Task: estimate the DFT-PBEsol result for SrIn2Ag in P4/mmm (-1.5% uniaxial strain along [100]).
Answer: average volume per atom 24.5 Å³/atom

Q: What does DFT (LDA) give for rock salt zirconium(IV) carbide?
A: The average volume per atom is 12.4 Å³/atom.
When it is measured, the volume is 12.98 Å³/atom (298 K, diffraction).

Q: What does GFN1-xTB (tight binding) give for B31 nickel monosilicide (uniaxial [001] strain of +1.2%) (remark: doubtful: it relaxed to a cell whose proportions differ from the given one's by over 8%)?
A: The average volume per atom is 14.0 Å³/atom.
When unstrained NiSi (Pnma) is measured, the volume is 12.15 Å³/atom (diffraction).

Task: estimate the MACE-MPA-0 (machine-learned potential) result for In2AlP2As in P3m1.
Answer: average volume per atom 25.4 Å³/atom

Q: What does MACE-MPA-0+D3(BJ) (machine-learned potential) give for AlBNP in P-6m2 (remark: doubtful: it relaxed to a cell whose proportions differ from the given one's by over 8%)?
A: The average volume per atom is 13.7 Å³/atom.

Task: estimate the rigid-ion Morse (force field) result for ZrGeO4 (zirconium orthogermanate) in I-4m2 (remark: doubtful: it relaxed to a cell whose proportions differ from the given one's by over 8%).
Answer: average volume per atom 12.3 Å³/atom
When ZrGeO4 (I41/a) is measured, the volume is 10.41 Å³/atom (diffraction).

Task: estimate the CHGNet 0.3.0 (machine-learned potential) result for Ruddlesden-Popper distrontium stannate in I4/mmm.
Answer: average volume per atom 15.4 Å³/atom

Task: estimate the DFT-PBEsol result for ordered Sn0.5Si0.5O2 in C222_1.
Answer: average volume per atom 16.2 Å³/atom

Q: What does DFT (LDA) give for Pb3S2Se in P3m1?
A: The average volume per atom is 32.3 Å³/atom.

Q: What does PBE+D3(BJ) give for α-quartz silicon(IV) oxide in P3_121 (biaxially strained by -2% in the (0001) plane)?
A: The average volume per atom is 12.2 Å³/atom.
Experimentally, unstrained SiO2 (P3221) has a volume of 13.03 Å³/atom (diffraction).

Task: estimate the MEAM (force field) result for MnFe2 in Fmmm.
Answer: average volume per atom 11.9 Å³/atom

Task: estimate the PET-OMat-S+D3(BJ) (machine-learned potential) result for CdCl2 (cadmium dichloride) in R-3m (uniaxial [11-20] strain of -1%).
Answer: average volume per atom 25.1 Å³/atom
In the lab, unstrained CdCl2 (R-3m) shows a volume of 24.94 Å³/atom (diffraction).

Q: What does DFT-PBEsol give for Ce2SnPbO6 in R3?
A: The average volume per atom is 16.3 Å³/atom.

Q: What does optB88-vdW give for AuInClBr in Amm2?
A: The average volume per atom is 25.8 Å³/atom.

Q: What does PET-MAD-S 1.6 (machine-learned potential) give for ordered Cd0.75Mg0.25S0.75Se0.25 in P3m1?
A: The average volume per atom is 25.5 Å³/atom.

Task: estimate the CHGNet 0.3.0 (machine-learned potential) result for Sr2YVO6 in Fm-3m.
Answer: average volume per atom 13.9 Å³/atom